BaZnF4 [Cmc2_1] / LAK / polycrystalline shear modulus G: 28.2 GPa / isotropic Young's modulus: 73.8 GPa / effective isotropic Poisson ratio: 0.310 / single-crystal elastic constant C11: 137 GPa / single-crystal elastic constant C12: 44.8 GPa / single-crystal elastic constant C13: 68.8 GPa
B19 TiPt [Pmma] / SCAN / lattice parameter a: 4.572 Å / lattice parameter b: 2.748 Å / unit-cell parameter c: 4.820 Å; vs measured: a = 4.59 Å (powder, X-ray diffraction, on the paper's own axes)
Dy2S3 [Pnma] / BEEF-vdW / V/N: 21.8 Å3/atom; vs measured: volume = 21.40 Å³/atom (diffraction)
minium (Pb3O4) / rVV10 / lattice parameter a: 8.942 Å / unit-cell parameter c: 6.810 Å; vs measured: a = 8.815, c = 6.563 Å (tetragonal)
diopside (CaMgSi2O6) [C2/c] / vdW-DF-cx / K_0: 110 GPa; vs measured: bulk modulus = 113 GPa (clinopyroxene, 298 K, adiabatic)
ZnTe [F-43m] / DFT (PBEsol) (remark: of the electrons alone, at long wavelengths) / index of refraction (n): 3.01 / refractive index anisotropy (Δn): 0.000; vs measured: refractive index = 3.06 (zincblende, single crystal, at 589 nm, 298 K)
Cu3CdTi4O12 [Im-3] / r2SCAN+rVV10, with HSE06's ε∞ / static dielectric constant κ: 153.0
HoIr2 [Fd-3m] / vdW-DF2 / lattice parameter a: 7.753 Å; vs measured: a = 7.503 Å (diffraction)
beta-GaS / PBE0 / calculated direct band gap: 3.81 eV; vs measured: smallest direct gap = 2.8 eV (298 K, approximate one-photon absorption edge)
fluorite-type SrCl2 / B3LYP / static dielectric constant κ: 8.2; vs measured: static permittivity = 9.19 (298 K)
TbN [Fm-3m] / B3LYP / lattice parameter a: 4.969 Å; vs measured: a = 4.933 Å (NaCl type)
LaNiC2 [Amm2] / PBE0 / formation energy: -0.31 eV per atom